DFT results

Crystal; Symmetry; Case; Theory; Volume [Å³ per atom]; measured
WMoSe4; P-3m1, no. 164; -1% [11-20] uniaxial strain; GFN1-xTB (tight binding); 19; -
Cd2Zn3SeTe4; R3m; at 1 GPa; PBEsol; 29; -
antifluorite Li2Te; -; -; vdW-DF-C09; 23; volume = 22.93 Å³/atom (diffraction)
WTaS4; P-3m1; -; vdW-DF-cx; 18; -
HfTaNbC3; I4mm, no. 107; -; LDA; 11; -
PdGe2; Cmce, no. 64; -; LDA; 17; -
GeHf5N8; I-4, no. 82; ε_biax = +2% in the (001) plane; PET-OMat-S (machine-learned potential); 14; -
ScIn2GaN4; Cmmm, no. 65; ε_biax = +2.4% in the (001) plane; CHGNet 0.3.0+D3(BJ) (machine-learned potential); 12; -